Computed values

crystal, space group, system, measured, theory, remark, result
rhombohedral KBe2BO3F2, "R-3c, no. 167", "+2.4% uniaxial strain along [0001], other dimensions held", unstrained KBe2BO3F2 (R32): optical gap = 8.43 eV (UV absorption edge), DFT (LDA), -, calculated bandgap 5.76 eV
monoclinic TaWReP3, "Cm, no. 8", -, -, PET-OMAD-S (machine-learned potential), -, cell volume per atom 14.5 A^3/atom
dhcp Al, "P63/mmc, no. 194", +3% biaxial strain in the (0001) plane, -, DFT-PBEsol, without LO-TO splitting, highest optical phonon frequency at Γ 337 1/cm
hexagonal KYMn2O6, "P-6m2, no. 187", -, -, DFT-PBE, -, net magnetization 0.60 μ_B/atom
wurtzite ZnS, P63mc, -, "band gap = 3.91 eV (2H, 2 K, gap at Gamma)", DFT-PBE, -, calculated bandgap 2.08 eV
Ba2LaIrO6, R-3, -, -, PW91, -, electronic DOS in a window of about ±0.2 eV centered on the Fermi energy 0.380 states/eV per atom; spin polarisation near the Fermi level -90.02 %; highest spin magnetic moment among all atomic sites 1.013 Bohr magnetons
orthorhombic ordered BaFe2P1.5As0.5, "Amm2, no. 38", -, -, DFT-PBE, -, highest spin magnetic moment among all atomic sites 0.000 Bohr magnetons
cubic SrHfO3, Pm-3m, -, SrHfO3 (monoclinic): formation enthalpy = -1783.6 kJ/mol (298 K), DFT-PBEsol, -, ΔEf -3.43 eV per atom
ScInN2, P-3m1, -, -, DFT-PBE, -, K0 179 GPa
K2NiF4-type La2CoO4, -, +2% uniaxial strain along [100], -, PET-OMat-S (machine-learned potential), -, elastic strain energy 2.393 meV atom⁻¹; tension-positive uniaxial stress 2.781 GPa
C, -, "two-dimensional crystal, +2.4% biaxial strain in its plane", -, DFT-PBE, -, avg. NN distance rNN 1.458 Å; vertical height h between the lowest and highest atoms 0.000 Å; smallest first-neighbour distance of carbon 1.458 Å; maximum first-shell bond length around carbon 1.458 Å
rhombohedral Co3NiSn4, "R3, no. 146", -, -, DFT-PBE, -, ΔEf 0.03 eV per atom